DFT (r2SCAN) predicts that CuNi<sub>11</sub>Al<sub>4</sub> in Pm-3m has a volume of 11 Å3/atom.

Experimentally, SiS2 (I-42d) has a volume of 21.34 Å³/atom (diffraction). DFT (PBE) predicts that tetragonal SiS<sub>2</sub> in I-42d has a volume of 23 Å3/atom.

In the lab, Li2MnO2 (P-3m1) shows a volume of 9.38 Å³/atom (diffraction). DFT (PBEsol) gives Li2MnO2 in P-3m1 a volume of 9 Å3/atom.

GFN1-xTB (tight binding) predicts that SnSi4Ge11 in Pm has a volume of 24 Å3/atom.

DFT (r2SCAN) predicts that ordered Ge<sub>0.25</sub>Si<sub>0.75</sub> in C2 has a volume of 19 Å3/atom.

PBE+D3(BJ) predicts that In<sub>6</sub>TeSe<sub>2</sub>S<sub>3</sub> in Cm has a volume of 29 Å3/atom.

DFT (PBE) gives Hf2Nb4B2C3 in C2 a volume of 13 Å3/atom.

DFT (PBEsol) predicts that CaCd<sub>3</sub>Ge in P4/nmm has a volume of 23 Å3/atom.

In the lab, HGaO2 (Pnma) shows a volume of 8.22 Å³/atom (293 K, diffraction). MACE-MPA-0 (machine-learned potential) gives α-HGaO2 in Pnma a volume of 9 Å3/atom.

MACE-MPA-0 (machine-learned potential) gives LaYO3 in C2/m a volume of 15 Å3/atom.

SevenNet-l3i5 (machine-learned potential) gives NbWCr<sub>2</sub>N<sub>2</sub> in P4/nmm a volume of 11 Å3/atom.

PET-MAD-S 1.6+D3(BJ) (machine-learned potential) gives SrCaSbI in P4/mmm a volume of 35 Å3/atom.

When CsPbBr3 (Pm-3m) is measured, the volume is 40.45 Å³/atom (diffraction). PET-OMAD-S+D3(BJ) (machine-learned potential) predicts that cubic CsPbBr<sub>3</sub> in Pm-3m has a volume of 39 Å3/atom.

DFT (PBEsol) predicts that ordered Mg<sub>0.6</sub>Zn<sub>0.4</sub>O in C2/m has a volume of 9 Å3/atom.

DFT (PBEsol) gives Al6As3PSb2 in C2 a volume of 24 Å3/atom.

DFT (r2SCAN) predicts that K2PbPCl in Cmmm (remark: doubtful: the k-mesh, or the interpolation on it, may be too coarse) has a volume of 33 Å3/atom.